Sr<sub>2</sub>TeSe<sub>2</sub> (I4/mmm), at 4 GPa by HSE06 -> lattice constant a 4.196 Å, lattice constant c 16.04 Å, density 5.420 g/cm³, mean distance to the nearest neighbour 2.887 Å, shortest distance from Te to its first shell of neighbours 2.783 Å, longest distance from Te to its first shell of neighbours 2.783 Å
Ta-Mn-Ir compound Ta<sub>5</sub>Mn<sub>4</sub>Ir (P4/mmm), +2.4% uniaxial strain along [110] by r2SCAN -> lattice constant a 3.075 Å, lattice constant c 15.47 Å, density 14.95 g/cm³, mean distance to the nearest neighbour 2.624 Å, shortest distance from Ir to its first shell of neighbours 2.750 Å, longest distance from Ir to its first shell of neighbours 3.169 Å
Ca-Ti-Ir-Al compound CaTiIrAl (P4/nmm), -1.5% biaxial strain in the (110) plane by r2SCAN -> lattice constant a 4.622 Å, lattice constant c 6.377 Å, density 7.490 g/cm³, mean distance to the nearest neighbour 2.740 Å, shortest distance from Ti to its first shell of neighbours 2.713 Å, longest distance from Ti to its first shell of neighbours 2.850 Å
Si<sub>7</sub>Ge<sub>2</sub>Sn<sub>5</sub> (R3m) by r2SCAN -> lattice constant a 4.160 Å, lattice constant c 71.34 Å, density 4.359 g/cm³, mean distance to the nearest neighbour 2.477 Å, shortest distance from Sn to its first shell of neighbours 2.566 Å, longest distance from Sn to its first shell of neighbours 2.826 Å
lanthanum palladium aluminum silicide (La<sub>2</sub>Pd<sub>4</sub>Al<sub>3</sub>Si) (P-4m2) by r2SCAN -> lattice constant a 4.384 Å, lattice constant c 10.08 Å, density 6.965 g/cm³, mean distance to the nearest neighbour 2.676 Å, shortest distance from Pd to its first shell of neighbours 2.518 Å, longest distance from Pd to its first shell of neighbours 2.556 Å
ordered Mg<sub>0.4</sub>Cd<sub>0.2</sub>Zn<sub>0.4</sub>Se (I-4m2) by r2SCAN -> lattice constant a 4.136 Å, lattice constant c 29.55 Å, density 4.512 g/cm³, mean distance to the nearest neighbour 2.517 Å
ordered Ge<sub>0.5</sub>Si<sub>0.5</sub>O<sub>2</sub> (Fdd2), +3% uniaxial strain along [001] by r2SCAN -> lattice constant a 4.795 Å, lattice constant b 9.656 Å, lattice constant c 15.62 Å, density 3.025 g/cm³, mean distance to the nearest neighbour 1.631 Å, shortest distance from Si to its first shell of neighbours 1.603 Å
molybdenum chromium germanide (MoCr<sub>2</sub>Ge) (Ama2), -3% biaxial strain in the (010) plane by r2SCAN -> lattice constant a 4.519 Å, lattice constant b 6.832 Å, lattice constant c 6.470 Å, density 9.065 g/cm³, mean distance to the nearest neighbour 2.367 Å, shortest distance from Mo to its first shell of neighbours 2.343 Å
MnFe4Al3 (P4/mmm) by PBEsol -> lattice constant a 2.804 Å, lattice constant c 11.38 Å, density 6.666 g/cm³, mean distance to the nearest neighbour 2.420 Å, shortest distance from Fe to its first shell of neighbours 2.387 Å, longest distance from Fe to its first shell of neighbours 2.930 Å
PbSn3TeSe3 (Amm2) by r2SCAN -> lattice constant a 4.327 Å, lattice constant b 12.31 Å, lattice constant c 8.907 Å, density 6.492 g/cm³, mean distance to the nearest neighbour 2.944 Å
C6H7NO3 (P21/m), at 6 GPa by r2SCAN+D3(BJ) -> lattice constant a 5.430 Å, lattice constant b 5.495 Å, lattice constant c 8.379 Å, density 1.880 g/cm³, mean distance to the nearest neighbour 1.167 Å, shortest distance from O to its first shell of neighbours 1.213 Å
Cd4Hg2SeSTe4 (C222) by HSE06 -> lattice constant a 6.398 Å, lattice constant b 19.04 Å, lattice constant c 6.399 Å, density 6.272 g/cm³, mean distance to the nearest neighbour 2.719 Å, shortest distance from Se to its first shell of neighbours 2.707 Å
Mo-Pd compound MoPd<sub>4</sub> (R-3m) by r2SCAN -> lattice constant a 2.764 Å, lattice constant c 33.94 Å, density 11.57 g/cm³, mean distance to the nearest neighbour 2.741 Å
ordered MoS<sub>1.5</sub>Se<sub>0.5</sub> (R3m) by r2SCAN+D3(BJ) -> lattice constant a 3.203 Å, lattice constant c 74.82 Å, density 5.501 g/cm³, mean distance to the nearest neighbour 2.423 Å
La<sub>2</sub>CuIrAs<sub>2</sub>O<sub>2</sub> (P-4m2), -3% biaxial strain in the (001) plane by r2SCAN -> lattice constant a 4.022 Å, lattice constant c 8.830 Å, density 8.317 g/cm³, mean distance to the nearest neighbour 2.401 Å, shortest distance from Ir to its first shell of neighbours 2.436 Å, longest distance from Ir to its first shell of neighbours 2.436 Å
Sc-Rh-Pt compound Sc<sub>3</sub>Rh<sub>2</sub>Pt (P4/mmm), -3% biaxial strain in the (001) plane by r2SCAN -> lattice constant a 3.132 Å, lattice constant c 10.15 Å, density 8.932 g/cm³, mean distance to the nearest neighbour 2.775 Å, shortest distance from Rh to its first shell of neighbours 2.762 Å, longest distance from Rh to its first shell of neighbours 2.776 Å
cobalt platinum nickel silicide (CoPt<sub>3</sub>Ni<sub>2</sub>Si<sub>3</sub>) (Imm2), +1.5% uniaxial strain along [001] by r2SCAN -> lattice constant a 2.843 Å, lattice constant b 4.244 Å, lattice constant c 19.99 Å, density 11.65 g/cm³, mean distance to the nearest neighbour 2.351 Å, shortest distance from Ni to its first shell of neighbours 2.244 Å
Sr-Cu compound SrCu (R-3m) by r2SCAN -> lattice constant a 4.292 Å, lattice constant c 23.46 Å, density 4.024 g/cm³, mean distance to the nearest neighbour 2.834 Å, shortest distance from Sr to its first shell of neighbours 3.190 Å, longest distance from Sr to its first shell of neighbours 3.196 Å
KAuS2O8 (P-1) by PBEsol -> lattice constant a 4.251 Å, lattice constant b 5.048 Å, lattice constant c 8.770 Å, density 4.121 g/cm³, mean distance to the nearest neighbour 1.639 Å
orthorhombic calcium zirconium trioxide (Pnma), +1.6% uniaxial strain along [010] by r2SCAN -> lattice constant a 5.762 Å, lattice constant b 8.150 Å, lattice constant c 5.566 Å, density 4.556 g/cm³, mean distance to the nearest neighbour 2.151 Å, shortest distance from O to its first shell of neighbours 2.093 Å [expt.: CaZrO3 (perovskite, Pnma): a = 4.02 Å (pseudocubic cell, on the paper's own axes); unstrained CaZrO3 (perovskite type, Pnma): density = 4.621 g/cm³ (X-ray cell volume)]
anosovite-type tritantalum pentanitride, +3% uniaxial strain along [100] by r2SCAN -> lattice constant a 3.997 Å, lattice constant b 10.15 Å, lattice constant c 10.23 Å, density 9.810 g/cm³, mean distance to the nearest neighbour 2.009 Å, shortest distance from N to its first shell of neighbours 1.946 Å [expt.: Ta3N5 (Cmcm): a = 3.893, b = 10.264, c = 10.264 Å (diffraction, on the paper's own axes); unstrained Ta3N5 (Cmcm): density = 9.85 g/cm³]
Cu4SnGeTe6 (Cm), -0.5% uniaxial strain along [010] by r2SCAN -> lattice constant a 7.411 Å, lattice constant b 12.76 Å, lattice constant c 7.410 Å, density 6.052 g/cm³, mean distance to the nearest neighbour 2.583 Å, shortest distance from Sn to its first shell of neighbours 2.763 Å
Co-Cu-Al compound CoCu<sub>4</sub>Al<sub>2</sub> (R-3m) by PBEsol -> lattice constant a 2.638 Å, lattice constant c 42.02 Å, density 7.220 g/cm³, mean distance to the nearest neighbour 2.482 Å
beryllium mercury sulfide (BeHg<sub>3</sub>S<sub>4</sub>) (P-43m), at 1 GPa by HSE06 -> lattice constant a 5.618 Å, density 6.920 g/cm³, mean distance to the nearest neighbour 2.288 Å, shortest distance from Be to its first shell of neighbours 2.132 Å, longest distance from Be to its first shell of neighbours 2.132 Å, change in volume -1.433 %
Sc-Pt compound ScPt<sub>7</sub> (Fm-3m) by r2SCAN -> lattice constant a 7.931 Å, density 18.78 g/cm³, mean distance to the nearest neighbour 2.804 Å
AlGeO₆Ta (P4₂nm), [001] axis strained uniaxially by +1% by HSE06 -> lattice constant a 4.503 Å, lattice constant c 8.856 Å, density 6.965 g/cm³, mean distance to the nearest neighbour 1.905 Å, shortest distance from Ge to its first shell of neighbours 1.886 Å, longest distance from Ge to its first shell of neighbours 1.906 Å
Zr-Pd-In-Bi compound Zr<sub>2</sub>Pd<sub>2</sub>InBi (I-42d) by r2SCAN -> lattice constant a 6.418 Å, lattice constant c 12.88 Å, density 9.002 g/cm³, mean distance to the nearest neighbour 2.749 Å
Nb-Co-Ni-Cu compound Nb<sub>4</sub>Co<sub>3</sub>Ni<sub>3</sub>Cu<sub>2</sub> (Pm), -1.6% biaxial strain in the (001) plane by r2SCAN -> lattice constant a 4.703 Å, lattice constant b 7.552 Å, lattice constant c 4.834 Å, density 9.414 g/cm³, mean distance to the nearest neighbour 2.449 Å, shortest distance from Nb to its first shell of neighbours 2.659 Å
C<sub>2</sub>HCl<sub>5</sub> (Pnma), +0.8% uniaxial strain along [001] by r2SCAN+D3(BJ) -> lattice constant a 10.36 Å, lattice constant b 10.53 Å, lattice constant c 6.238 Å, density 1.974 g/cm³, mean distance to the nearest neighbour 1.573 Å, shortest distance from Cl to its first shell of neighbours 1.767 Å
Pt-Pd-Hg-In compound PtPdHgIn (Pmmm), at 12 GPa by r2SCAN -> lattice constant a 3.737 Å, lattice constant b 4.182 Å, lattice constant c 4.216 Å, density 15.55 g/cm³, mean distance to the nearest neighbour 2.804 Å, shortest distance from Pt to its first shell of neighbours 2.804 Å
cobalt aluminum germanide (CoAlGe) (P4/nmm) by r2SCAN -> lattice constant a 3.986 Å, lattice constant c 5.497 Å, density 6.029 g/cm³, mean distance to the nearest neighbour 2.406 Å
Pt10SeS7 (P1) by r2SCAN -> lattice constant a 4.501 Å, lattice constant b 6.457 Å, lattice constant c 10.80 Å, density 12.16 g/cm³, mean distance to the nearest neighbour 2.359 Å